Simulation summary

formula  space group  theory  remark  result  observed
Sr$_2$PbSe$_3$  Immm  r2SCAN+rVV10  -  formation energy from the elements -1.81 eV/atom  -
La2Ga3Sn3  Pmmm  r²SCAN  -  volume-normalized absorption cross section of a small nanosphere in water (400–700 nm) 13 μm²/μm³; volume-normalized absorption cross section of a small nanosphere in water (700–1350 nm) 3.0 μm²/μm³  -
NbVO$_4$  P2$_1$/c  r2SCAN+U  -  compression modulus 194 GPa  -
Ba$_8$Sb$_3$AsI$_4$  R-3m  r2SCAN+rVV10  -  distance to the convex hull 5 meV per atom; cohesive energy (E$_{coh}$) 3.88 eV/atom; D$_{calc}$ 4.80 g/cc; ΔE$_f$ with SOC -1.681 eV/atom  -
Ba5Ga2Bi  I4/mcm  r²SCAN  metallic, and in good metals electrons carry most of the heat  K/G 1.68; longitudinal wave speed c$_L$ 2.79 km/s; speed of sound (transverse waves) 1.61 km/s; average sound velocity 1.78 km/s; θ$_{Debye}$ 153 K; minimum lattice thermal conductivity 0.28 W/(m·K)  -
Sc$_4$NiIn$_{12}$  Im-3m  r²SCAN  -  volume-normalized absorption cross section of a small nanosphere in water (400–700 nm) 12 μm²/μm³; volume-normalized absorption cross section of a small nanosphere in water (700–1350 nm) 3.8 μm²/μm³  -
NiBr$_2$  R-3m  r2SCAN+U+rVV10  -  magnetic ordering temperature in the mean-field approximation 66 K; asymptotic Curie temperature 44 K  Curie-Weiss temperature = 48 K (in the basal plane, from the magnetic susceptibility, on a single crystal)
MgNi$_3$Si$_2$  P6$_3$/mmc  r²SCAN  -  elastic stiffness constant C$_{11}$ 310 GPa; elastic stiffness constant C$_{12}$ 128 GPa; elastic stiffness constant C$_{13}$ 74.0 GPa; elastic stiffness constant C$_{33}$ 154 GPa; elastic stiffness constant C$_{44}$ 60.9 GPa  -
RbPuGeS4  P-1  r2SCAN+rVV10  -  Rb-site V$_{zz}$ 2.55 ×10²¹ V/m²; asymmetry parameter of the electric field gradient at Rb 0.26; unsigned quadrupole coupling constant (QCC) of Rb 8.22 MHz; highest Rb NQR frequency 4.16 MHz; Ge-site V$_{zz}$ -3.06 ×10²¹ V/m²; asymmetry parameter of the electric field gradient at Ge 0.43  -
Ca$_3$Au$_3$Ga$_8$  C2/m  r²SCAN  -  average Bader volume of Ca 13.6 Å^3; average Bader volume of Au 26.6 Å^3; average Bader volume of Ga 18.7 Å^3  -
Ag$_2$(NH$_3$)(N$_5$)$_2$  P2$_1$/c  r²SCAN  -  shortest N–H distance 1.02 angstrom; NN N–N separation 1.31 angstrom; shortest Ag–N distance 2.11 angstrom  -
C$_8$H$_7$O$_9$Tb  P-1  r2SCAN+rVV10  -  compression modulus 41 GPa  -